First-principles data

1. GaAl4As4Sb (I-4m2): r2SCAN cell length a 4.087 Å, lattice parameter c 28.87 Å, crystal density 4.127 g/cm^3, mean NN distance 2.487 Å
2. ZrTeFI (R3m, #160), ordered R3m structure with 40% unlike-atom pairs: HSE06+D3 cell length a 3.928 Å, lattice parameter c 22.74 Å, crystal density 5.980 g/cm^3, mean NN distance 2.633 Å
3. Pd2B (Pnnm), +0.75% biaxial strain in the (001) plane: r2SCAN cell length a 4.755 Å, unit-cell edge length b 5.171 Å, lattice parameter c 3.129 Å, crystal density 9.654 g/cm^3, mean NN distance 2.110 Å, smallest first-neighbour distance of palladium 2.110 Å [measured: Pd2B (Pnnm): a = 4.692, b = 5.127, c = 3.11 Å (diffraction, on the paper's own axes); unstrained Pd2B (anti-CaCl2 type, Pnnm): density = 9.93 g/cm³ (calculated from lattice constants, X-ray)]
4. ZnBaS2O8 (P-3, #147): PBEsol cell length a 4.945 Å, lattice parameter c 7.484 Å, crystal density 4.137 g/cm^3, mean NN distance 1.652 Å
5. SnInPd (P4mm, #99), at p = 4 GPa: r2SCAN cell length a 3.191 Å, lattice parameter c 11.87 Å, crystal density 9.345 g/cm^3, mean NN distance 2.896 Å
6. V2CaO4 (Cmcm, #63): PBEsol (remark: not the ground state; doubtful) cell length a 3.119 Å, unit-cell edge length b 9.179 Å, lattice parameter c 9.672 Å, crystal density 4.940 g/cm^3, mean NN distance 1.990 Å
7. CaPd4In2Sn (R-3m): PBEsol cell length a 4.684 Å, lattice parameter c 22.76 Å, crystal density 9.378 g/cm^3, mean NN distance 2.764 Å
8. GaMn4Ge3 (R3, #146): PBEsol cell length a 6.566 Å, lattice parameter c 8.216 Å, crystal density 8.240 g/cm^3, mean NN distance 2.382 Å, smallest first-neighbour distance of germanium 2.366 Å, longest Ge–neighbour distance in the first coordination sphere 2.920 Å
9. Cu2SiSe3 (Cc): HSE06 cell length a 6.705 Å, unit-cell edge length b 11.84 Å, lattice parameter c 6.672 Å, crystal density 5.167 g/cm^3, mean NN distance 2.317 Å, conventional unit cell angle β 107.9 degrees [measured: a = 6.669, b = 11.797, c = 6.633 Å (single crystal, single-crystal X-ray diffraction, on the paper's own axes), density = 5.15 g/cm³ (β, monoclinic)]
10. Zn6Ni5Mn (Immm, #71): PBEsol cell length a 3.776 Å, unit-cell edge length b 6.613 Å, lattice parameter c 11.29 Å, crystal density 8.727 g/cm^3, mean NN distance 2.480 Å
11. Si5Ge4Sn (Imm2, #44), +1.2% [001] uniaxial strain: HSE06 cell length a 3.968 Å, unit-cell edge length b 3.973 Å, lattice parameter c 28.58 Å, crystal density 4.051 g/cm^3, mean NN distance 2.425 Å, smallest first-neighbour distance of silicon 2.384 Å
12. VKCs2Br6 (Fm-3m, #225), spin-polarized, FM: r2SCAN cell length a 11.31 Å, crystal density 3.839 g/cm^3, mean NN distance 2.894 Å
13. C14H12Br4 (P-1, #2): HSE06+D3 cell length a 6.702 Å, unit-cell edge length b 7.245 Å, lattice parameter c 8.782 Å, crystal density 2.185 g/cm^3, mean NN distance 1.264 Å, smallest first-neighbour distance of hydrogen 1.085 Å [measured: a = 6.614, b = 7.177, c = 8.776 Å (single crystal, 100 K, single-crystal X-ray diffraction, on the paper's own axes)]
14. SnPb4S2Se3 (R-3m, #166): HSE06 cell length a 4.284 Å, lattice parameter c 52.50 Å, crystal density 7.453 g/cm^3, mean NN distance 3.008 Å
15. Al3RuHf2 (P63/mmc, #194), +1.2% [11-20] uniaxial strain: r2SCAN cell length a 5.234 Å, lattice parameter c 8.423 Å, crystal density 8.888 g/cm^3, mean NN distance 2.722 Å, smallest first-neighbour distance of ruthenium 2.591 Å, longest Ru–neighbour distance in the first coordination sphere 2.599 Å
16. Pt4S (P-421c): r2SCAN cell length a 5.149 Å, lattice parameter c 5.779 Å, crystal density 17.61 g/cm^3, mean NN distance 2.324 Å, smallest first-neighbour distance of sulfur 2.324 Å, longest S–neighbour distance in the first coordination sphere 2.611 Å